CaWO4 (space group I41/a) | SCAN+rVV10 | volume 12.9 Å³/atom [measured: volume = 13.02 Å³/atom (298 K, diffraction)]
MgCd2S2Se (space group I-4m2), (001) in-plane biaxial strain of +0.8% | PET-MAD-S 1.6 (machine-learned potential) | mean lattice thermal conductivity at 300 K 7.513 W/(m K) | lattice thermal conductivity across the c axis at 300 K 8.412 W/(m K) | mean lattice thermal conductivity at 300 K with a single isotope of each element 7.716 W/(m K)
La5YAu4Ag2 (space group I4mm) | PBEsol | lowest optical phonon at the zone centre (negative if imaginary) 12.39 cm⁻¹
HfS (space group I41md) | Hartree-Fock | volume 18.4 Å³/atom
ordered W0.5Mo0.5O2 (space group Imm2) | PBEsol | lowest optical phonon at the zone centre (negative if imaginary) -180.6 cm⁻¹
NbSi2C3 (space group P63mc) | PBEsol (remark: doubtful) | resistivity from phonons at 300 K (in the basal plane) 127.3 μΩ cm | resistivity from phonons at 300 K (along c) 161.1 μΩ cm | electron-phonon coupling constant λ 1.060 | electrons' mean free path at 300 K 1.386 nm
Ca2Mg3Au (space group R-3m) | PBEsol | volume 24.5 Å³/atom
Ta2CrRh9 (space group P-3m1) | r2SCAN | formation energy -0.45 eV/atom
SrMg2PAs (space group Cm) | PET-MAD-S 1.6 (machine-learned potential) | volume 24.1 Å³/atom
ordered Ta0.25Nb0.75C (space group Pm-3m) | LDA (remark: doubtful: it includes the strain energy of another functional's geometry) | formation energy -0.65 eV/atom
PbSc2RuO6 (space group R3), -1% biaxial strain in the (0001) plane | LDA | magnetic moment 0.20 μB/atom
CdSnSSe (space group P-6m2), at the lattice parameters of CdPbSSe | HSE06 | theoretical band gap 0.41 eV